{"compound": "Mn2Ni3Ga", "space_group": "C2/m, monoclinic", "method": "OFR2", "ΔHf [eV atom⁻¹]": -0.25}
{"compound": "Be2GeON2", "space_group": "P63mc, hexagonal", "method": "r2SCAN meta-GGA", "ΔHf [eV atom⁻¹]": -1.43}
{"compound": "ThMnCoSn2", "space_group": "P4/nmm, tetragonal", "method": "r2SCAN meta-GGA", "ΔHf [eV atom⁻¹]": -0.31}
{"compound": "Mg2O", "space_group": "P-3m1", "method": "r2SCAN meta-GGA", "ΔHf [eV atom⁻¹]": -1.81}
{"compound": "Zn2ZrS4", "space_group": "P3m1", "method": "r²SCAN+rVV10", "ΔHf [eV atom⁻¹]": -1.25}
{"compound": "SrW2Ni", "space_group": "I4/mmm, tetragonal", "method": "r2SCAN meta-GGA", "ΔHf [eV atom⁻¹]": 0.30}
{"compound": "Sc2Sn3N4", "space_group": "P-3m1, trigonal", "method": "r²SCAN+rVV10", "ΔHf [eV atom⁻¹]": -0.68}
{"compound": "Li2V(PO4)F2", "space_group": "Pnma", "method": "r²SCAN+U", "ΔHf [eV atom⁻¹]": -2.81}
{"compound": "CuAlSn2O6", "space_group": "P42/mnm", "method": "r²SCAN+rVV10", "ΔHf [eV atom⁻¹]": -1.81}
{"compound": "Al2BN3", "space_group": "P21, monoclinic", "method": "r2SCAN meta-GGA", "ΔHf [eV atom⁻¹]": -1.44}
{"compound": "Fe3Ru3Ag", "space_group": "Pmm2, orthorhombic", "method": "r2SCAN meta-GGA", "ΔHf [eV atom⁻¹]": 0.08}
{"compound": "VMoF8", "space_group": "Amm2", "method": "r²SCAN+U+rVV10", "ΔHf [eV atom⁻¹]": -2.75}
{"compound": "Mn2Pd", "space_group": "Cmcm", "method": "r2SCAN meta-GGA", "ΔHf [eV atom⁻¹]": -0.34}
{"compound": "Li3BaHoO4", "space_group": "C2/m, monoclinic", "method": "r2SCAN meta-GGA", "ΔHf [eV atom⁻¹]": -2.66}
{"compound": "Mo5N4", "space_group": "P21/c, monoclinic", "system": "ISPIN = 1", "method": "r2SCAN meta-GGA", "ΔHf [eV atom⁻¹]": -0.47}
{"compound": "MoNi2Cu", "space_group": "I4/mmm, tetragonal", "method": "r2SCAN meta-GGA", "ΔHf [eV atom⁻¹]": 0.10}
{"compound": "Bi4Fe2O9", "space_group": "R3, rhombohedral", "method": "r²SCAN+rVV10", "ΔHf [eV atom⁻¹]": -1.39}
{"compound": "Pd2Ir2S5", "space_group": "Pc, monoclinic", "method": "r²SCAN+rVV10", "ΔHf [eV atom⁻¹]": -0.43}
{"compound": "TiCF7", "space_group": "P21, monoclinic", "method": "r²SCAN+U+rVV10", "ΔHf [eV atom⁻¹]": -2.80}
{"compound": "La4Co5Ru", "space_group": "C2/m, monoclinic", "method": "r2SCAN meta-GGA", "ΔHf [eV atom⁻¹]": -0.07}
{"compound": "MgCrF5", "space_group": "C2/c, monoclinic", "method": "r²SCAN+U", "ΔHf [eV atom⁻¹]": -3.34}
{"compound": "Mg4In2O6(O2)", "space_group": "P-1, triclinic", "method": "r2SCAN meta-GGA", "ΔHf [eV atom⁻¹]": -2.20}
{"compound": "nickel titanium", "space_group": "P31m, trigonal", "experimental value": "TiNi (phase not stated): formation enthalpy -16.05 kcal/mol (298 K)", "method": "r2SCAN meta-GGA", "ΔHf [eV atom⁻¹]": -0.37}
{"compound": "argutite (germanium oxide)", "experimental value": "formation enthalpy -580.1 kJ/mol (298.15 K)", "method": "SCAN", "ΔHf [eV atom⁻¹]": -1.80}